First-principles data

With r²SCAN, we obtain for CaIrGa4 in Cmcm a quadrupole coupling size (Ir) of 228 MHz and a highest NQR line (Ir) of 125 MHz.

With r²SCAN + spin-orbit coupling, we obtain for Ti3Co in Cmcm an orbital moments (spins along c, Co) of 0.025 μB and an orbital moments (spins along a, Co) of 0.016 μB.

Calculations on the 193Ir Mössbauer spectrum of HfIrAl in Cmcm, No. 63 with r²SCAN yield a quadrupole splitting (Ir) of -1.78 mm/s, a field gradient Vzz (Ir) of -10.9 ×10²¹ V/m² and a field gradient's asymmetry (Ir) of 0.63.

With r²SCAN, we obtain for Ba₄Zn₃Ga₂ in C2/m, No. 12 an energy above hull of 76 meV/atom, a cohesive energy of 2.29 eV/atom, a states at Fermi level of 0.59 per eV per atom, an unenhanced Sommerfeld coefficient of 12.60 mJ/(mol K²) and a density of 5.21 g/cm³.

Calculations on Tl₃SbS₄ in P1̄, No. 2 with HSE06 + spin-orbit coupling yield a undoped Seebeck coefficient (best conducting, 900 K) of -338 μV/K, a undoped Seebeck coefficient (second, 900 K) of -740 μV/K and a undoped Seebeck coefficient (third, 900 K) of -234 μV/K.

Calculations on the 197Au Mössbauer spectrum of BaSrAu₂P₂ in P3̄m1, No. 164 with r²SCAN yield a quadrupole splitting (Au) of 5.84 mm/s, a field gradient Vzz (Au) of 55.1 ×10²¹ V/m² and a field gradient's asymmetry (Au) of 0.00.

Calculations on cubic RuAl(110) on a cubic Y₃Al₅O₁₂(110) substrate with r²SCAN+rVV10 (remark: this method failed a lab check: work of separation) yield a work of separation of 1.42 J/m².

With r²SCAN, we obtain for Ti4Rh2In5 in P2/m an elastic constant (C25) of 7.5 GPa.

With r²SCAN, we obtain for a film of a-Al₀.₇Ta₀.₃O₁.₅₄N₀.₁₇ on GaN (remark: a learned potential made the glass) an insulator density of 4.768 g/cm³ and an insulator's optical permittivity of 3.264.

With r²SCAN with HSE06 band edges, we obtain for interstitial Ca in beta-CaB₄O₇ (defect formation energy minimized over growth conditions) (remark: further charges may be stable) a formation energy with Fermi level at valence band top (charge +2) of -0.85 eV.

With r²SCAN + spin-orbit coupling, we obtain for MnFeIr₂ in P4/mmm, No. 123 a magnetic anisotropy constant of -0.94 MJ/m³ and a magnetic anisotropy energy of -0.16 meV per magnetic atom.

Calculations on Y₈CuGa₂ in C2/m, No. 12 with r²SCAN yield a plasma frequency of 1.25 eV, a rms Fermi velocity of 1.60 ×10⁵ m/s, a resistivity times mean free path of 56.6 ×10⁻¹⁶ Ω m², a lowest plasma frequency of 1.19 eV, a highest plasma frequency of 1.33 eV and a resistivity times mean free path along best axis of 51.8 ×10⁻¹⁶ Ω m².

Calculations on Ba₂PtIn₃ in Cm, No. 8 with r²SCAN yield a field gradient Vzz (Pt) of 15.7 ×10²¹ V/m² and a field gradient's asymmetry (Pt) of 0.77.

With HSE06 + spin-orbit coupling, we obtain for holes in CaNb2O3(PO4)2 in C2/c a highest power factor over relaxation time (600 K) of 7.7 ×10¹⁰ W/(m K² s) and a highest power factor over relaxation time (900 K) of 10 ×10¹⁰ W/(m K² s).

Calculations on La4Ir3 in I-43d with r²SCAN yield a field gradient Vzz (Ir) of -23.6 ×10²¹ V/m² and a field gradient's asymmetry (Ir) of 0.00.

With r²SCAN, we obtain for MnPd₃Pt₃ in R3̄, No. 148 a field gradient Vzz (Pt) of -3.23 ×10²¹ V/m² and a field gradient's asymmetry (Pt) of 0.60.

Calculations on CuGa₃As₂Se₂ in P4̄m2, No. 115 with GW (G₀W₀@HSE06) yield a theoretical band gap of 1.3 eV.

Calculations on Ba₃PtZn₃ in C2/m, No. 12 with r²SCAN yield a field gradient Vzz (Pt) of -15.6 ×10²¹ V/m² and a field gradient's asymmetry (Pt) of 0.96.

Calculations on tetragonal Ba₃SiO₅(112) deposited on cubic PbS(110) with r²SCAN+rVV10 with HSE06 band edges (remark: this method missed its lab check) yield a conduction offset (film less substrate) of 3.23 eV.

With DD-RSH-CAM, we obtain for a Sb antisite on the Ga site in GaAl₂Sb₃ in Cc, No. 9 (remark: further charges may be stable) a transition level above valence band (+2/+1) of 0.54 eV, a transition level above valence band (+1/0) of 0.85 eV and a transition level below conduction band (+1/0) of 0.78 eV.

Calculations on MnAu₂Zn₃ in Cmmm, No. 65 with r²SCAN + spin-orbit coupling yield an orbital moments (spins along a, Mn) of 0.008 μB, an orbital moments (spins along a, Au) of 0.023 μB and an orbital moments (spins along c, Mn) of 0.003 μB.

Calculations on a random alloy of Mg0.75Cu0.25WO4 in P2/c with HSE yield a theoretical band gap of 3.4 eV.

With r²SCAN + spin-orbit coupling, we obtain for MnFe8 in I4/mmm a magnetic anisotropy constant of -0.19 MJ/m³ and a magnetic anisotropy energy of -0.014 meV per magnetic atom.

Calculations on BaHgMnCl₄ in P2₁/m, No. 11 with r²SCAN+U+rVV10 yield a field gradient Vzz (Hg) of -3.01 ×10²¹ V/m² and a field gradient's asymmetry (Hg) of 0.72.

With r²SCAN+rVV10 shifted to the HSE06 gap, we obtain for Li₂Pb₃USe₆ in C2/m, No. 12 a theoretical onset above band gap of 0.10 eV, a direct absorption at 589 nm of 3.5 per μm and an efficiency of an ideal solar cell 0.5 μm thick by direct absorption of 16.4 %.

With r²SCAN, we obtain for Sc₃CuAu₂In₃ in P6̄2m, No. 189 a field gradient Vzz (Au) of 15.4 ×10²¹ V/m², a field gradient's asymmetry (Au) of 0.00, a quadrupole coupling size (Au) of 204 MHz and a highest NQR line (Au) of 102 MHz.

Calculations on the 193Ir Mössbauer spectrum of Zr₃NiIr₂Zn₂Ga in Amm2, No. 38 with r²SCAN yield a quadrupole splitting (Ir) of 5.19 mm/s, a field gradient Vzz (Ir) of 33.6 ×10²¹ V/m² and a field gradient's asymmetry (Ir) of 0.09.

With GW (G₀W₀@r²SCAN), we obtain for NbFeSb in F-43m a theoretical least direct gap of 1.22 eV, a theoretical band gap with spin-orbit coupling of 0.72 eV and a theoretical least direct gap with spin-orbit coupling of 1.22 eV. Experimentally, it has a band gap of 0.51 eV (at an unstated temperature, from high-temperature transport measurements).

Calculations on the 197Au Mössbauer spectrum of CuAu2Zn4 in R-3m with r²SCAN yield a quadrupole splitting (Au) of 0.11 mm/s, a field gradient Vzz (Au) of 1.02 ×10²¹ V/m² and a field gradient's asymmetry (Au) of 0.00.

With r²SCAN, we obtain for AuAl5S8 in F-43m a hole polaron mass of 1.6 m_e.

Calculations on Rb₂Fe₂Br₇ in P1, No. 1 with r²SCAN+U+rVV10 yield an electron mass (at 3° from [101]) of 37 m_e.

With r²SCAN with HSE06 band edges, we obtain for an Al antisite on the Si site in Ca₄Al₂Si₂O₁₁ in C2, No. 5 (defect formation energy minimized over growth conditions) (remark: further charges may be stable) a formation energy with Fermi level in mid gap of -0.87 eV.